LuTa7O19 (P-6c2) / r²SCAN / D_calc: 8.75 g/cm^3 / formation energy ΔE_cp relative to the most competing phases: 5 meV/atom / cohesive energy of the solid: 7.40 eV per atom
ScMnPt2 (P4/mmm) / r²SCAN / V/N: 16 Å³/atom
Zr4CuGa (I422) / r²SCAN / V/N: 20 Å³/atom
LaAlH6(11-20) surface (R-3m) / r²SCAN / IP: 5.7 eV
Ca4As2S (I-42d) / the RPA on formation and cohesion (on r²SCAN's orbitals) / cohesive energy E_coh from ACFDT-RPA: 3.67 eV per atom
Ba2LaFe3O9(110) surface (P4/mmm) / r²SCAN / IP: 4.9 eV
Mg3IrO6 (R3) / r²SCAN / E_f: -2.1 eV per atom
schreibersite (Fe3P) / r²SCAN / magnetic moment: 1.7 μB/atom; vs experimental value: saturation moment per atom 1.381 μB (magnetization extrapolated to infinite field and 0 K)
K2NaInSb2 (Cmce) / DD-RSH-CAM with spin-orbit coupling / computed E_g: 1.4 eV
Ba4Fe4O11 (Amm2) / r²SCAN / V/N: 13 Å³/atom
α′-FeCo(210) surface / r²SCAN / work function Φ: 4.3 eV
glaserite-type Rb3NaRu2O8 / HSE / computed E_g: 2.6 eV
Ru2O5 (C2/c) / PBEsol+DMFT at 600 K, paramagnetic / m*/m_DFT from DMFT: 1.32 / DMFT electronic specific heat coefficient per formula unit: 12.2 mJ/(mol K²) / largest DMFT instantaneous local moment m_inst along the spin quantisation axis: 1.71 μ_B / maximum persistent local magnetic moment along one axis in the paramagnetic state (DMFT): 0.35 μ_B / E_g (DMFT, paramagnetic): 0.0 eV
Sb2O5 (C2/c) / r²SCAN+rVV10 / D_calc: 6.73 g/cm^3 / formation energy ΔE_cp relative to the most competing phases: -137 meV/atom / cohesive energy of the solid: 4.33 eV per atom; vs experimental value: density 6.7 g/cm³, cohesive energy 4.2 eV per atom
ThBi (Fm-3m) / r²SCAN / E_f: -0.7 eV per atom
ZnIn2SnO6 (R3) / r²SCAN / E_f: -1.8 eV per atom
Hg4SiS6 (Cc) / the RPA on a reaction (on r²SCAN's orbitals, with some energies from r²SCAN) (remark: with the correction of another form of a product) / reaction energy ΔE for decomposition releasing solid S in the random-phase approximation: 0.43 eV per S atom
TiFeAs (P-62m) / r²SCAN / elastic shear modulus: 87 GPa / elastic modulus (E): 220 GPa
monoclinic AlNbO4 (C2/m) / AFQMC on the volume (with the RPA's size correction and r²SCAN's curve) / B_0 (AFQMC): 189.8 GPa / AFQMC equilibrium volume: 11.73 Å³/atom
Sr3Ga2O6 (P-1) / r²SCAN / V/N: 16 Å³/atom
TlSeS(010) surface (C2) / r²SCAN+rVV10 (remark: perhaps lowered by a distortion) / E_surf: 0.3 J m⁻²
Au2GeSeS2 (Cmc21) / r²SCAN+rVV10 / elastic shear modulus: 13 GPa / elastic modulus (E): 34 GPa
PdAs2(110) surface (Pa-3) / r²SCAN+rVV10 / E_surf: 1.3 J m⁻²
Ra2HBr2F (P4/nmm) / r²SCAN / magnetic moment: 0.0 μB/atom